When Nb3Pt3Au2 (P42/n) is calculated with DFT-r2SCAN, the bulk modulus is 229 GPa.
When trigonal CsPt5Ga8 (P-3m1) is calculated with DFT-r2SCAN, the net magnetic moment is 0.00 μB/atom.
We ran DFT-r2SCAN on monoclinic Ru7Nb3O20 (P2/c) and found that its shear modulus is 80 GPa and its Young's modulus is 215 GPa.
When Ag2ZnSiS4 (Pc) is calculated with DFT-HSE06, the net magnetic moment is 0.00 μB/atom.
When MgZn2Ge6As8 (P4332) is calculated with DFT-r2SCAN, the volume is 23.3 Å³/atom.
When trigonal Al3AsS3 (P3m1) is calculated with r2SCAN+rVV10, the formation energy is -0.98 eV/atom.
When tetragonal YMg5Si (P4/nmm) is calculated with DFT-r2SCAN, the formation energy is -0.23 eV/atom.
We ran DFT-r2SCAN on Rb3BaIO6 (R-3c) and found that its density is 4.66 g/cm³, its energy above competing phases is 32 meV/atom and its cohesive energy is 3.60 eV/atom.
We ran r2SCAN+rVV10 on rhombohedral RaHfN2 (R-3m) and found that its volume is 16.2 Å³/atom.
When Ba3(CN2)2Te (Pnnm) is calculated with DFT-HSE06, the theoretical band gap is 3.14 eV.
We ran r2SCAN+rVV10 on Ag_i in rhombohedral ordered CdSe0.2S0.8 (R3m) (remark: may include the filling of a band) and found that its binding energy of one added Ag atom is -1.79 eV.
When V_Al^0 in MoAlB MAB phase is calculated with r2SCAN with the RPA's correction, the energy of a vacancy of Al with the RPA's correction is 1.18 eV.
When spinel ZnGa2O4 is calculated with r2SCAN+rVV10, the electrons' distance to the next band at their edge is 3.58 eV, the holes' least distance to the next band, among the states near their edge is 0.00 eV, the hole mass in the lightest direction is 2.05 mₑ, the hole mass in the heaviest direction is 2.05 mₑ, the distance from the holes' edge to the other spin's is 0.00 eV and the holes' distance to the next band at their edge is 0.38 eV.
We ran DFT-r2SCAN on the (100) surface of Lu2MgZrN4 (I4/mmm) and found that its surface energy is 1.24 J/m2.
When interstitial He in LaHfSbO6 (P312) is calculated with DFT-r2SCAN, the binding energy of one added He atom is -0.67 eV, the volume that one added He atom takes up is 3.2 Å³ and the change of the cell's net moment with one He atom added is 0.00 μB.
We ran DFT-r2SCAN on the (01-12) surface of Ta7Nb12N20 (R-3m) and found that its surface energy is 2.45 J/m2.
In experiments on Mg(OH)2 (P-3m1), the volume is 8.20 Å³/atom (diffraction). We ran r2SCAN+rVV10 on brucite Mg(OH)2 (P-3m1) and found that its volume is 7.8 Å³/atom.
When the (10-14) face of rhombohedral TmHfN2 (R-3m) is calculated with DFT-r2SCAN, the work function is 1.66 eV.
We ran DFT-r2SCAN on monoclinic Rb3Cr7O12 (C2/m) and found that its bulk modulus is 125 GPa.
When NaCaReO5 (P4/nmm) is calculated with DFT-r2SCAN, the volume is 15.9 Å³/atom.
When the (130) face of orthorhombic Re3CoB3 (Cmcm) (no spin) is calculated with DFT-r2SCAN, the work function is 5.18 eV.
We ran DFT-r2SCAN on rhombohedral ErAuO2 (R-3m) and found that its volume is 15.9 Å³/atom.
We ran HSEsol on triclinic Na8Mg9Al6SiP16 (P1) and found that its theoretical band gap is 2.40 eV.
We ran r2SCAN+U on NiTi3O8 (Cmmm) and found that its net magnetic moment is 0.00 μB/atom.
When orthorhombic Ru2IrPt2Au2 (Pnma) is calculated with DFT-r2SCAN, the density is 18.34 g/cm³, the energy above competing phases is 42 meV/atom, the cohesive energy is 5.41 eV/atom and the states at Fermi level is 0.62 per eV per atom.
We ran DFT-r2SCAN on rhombohedral Ag3CrF6 (R-3) and found that its shear modulus is 12 GPa and its Young's modulus is 34 GPa.
When triclinic MoZn4In7Sn4Sb15I (P1) is calculated with r2SCAN+rVV10, the largest atomic moment is 2.15 μB, the magnetisation is 0.00 T and the lead of parallel spins over the best other order is -1 meV per magnetic atom.
When LaAg2AlS4 (I222) is calculated with DFT-r2SCAN, the shear modulus is 17 GPa and the Young's modulus is 48 GPa.
We ran DFT-r2SCAN on CoPt2 (P63/mmc) and found that its largest atomic moment is 2.27 μB, its magnetisation is 0.00 T, its size of the spin polarisation at Fermi level is 0.00 % and its lead of parallel spins over the best other order is -20 meV per magnetic atom.
We ran DFT-r2SCAN on rhombohedral Ra3(AsO4)2 (R-3m) and found that its net magnetic moment is 0.00 μB/atom.
Measurements on MoO2Cl2 (phase not stated) find a formation enthalpy of -171.4 kcal/mol (298 K). When orthorhombic MoO2Cl2 (Cmc21) is calculated with r2SCAN+rVV10, the formation energy is -1.66 eV/atom.
When Ge_As in hexagonal ordered Ga0.25Al0.75As (P63mc) is calculated with r2SCAN, against HSE06's band edges, the defect's acceptor level, above the valence-band top is 0.18 eV, the defect's deepest level, from the nearer band edge is 0.18 eV, the peak energy of the acceptor's emission is 1.55 eV and the defect's classical barrier to capture is 5.35 eV.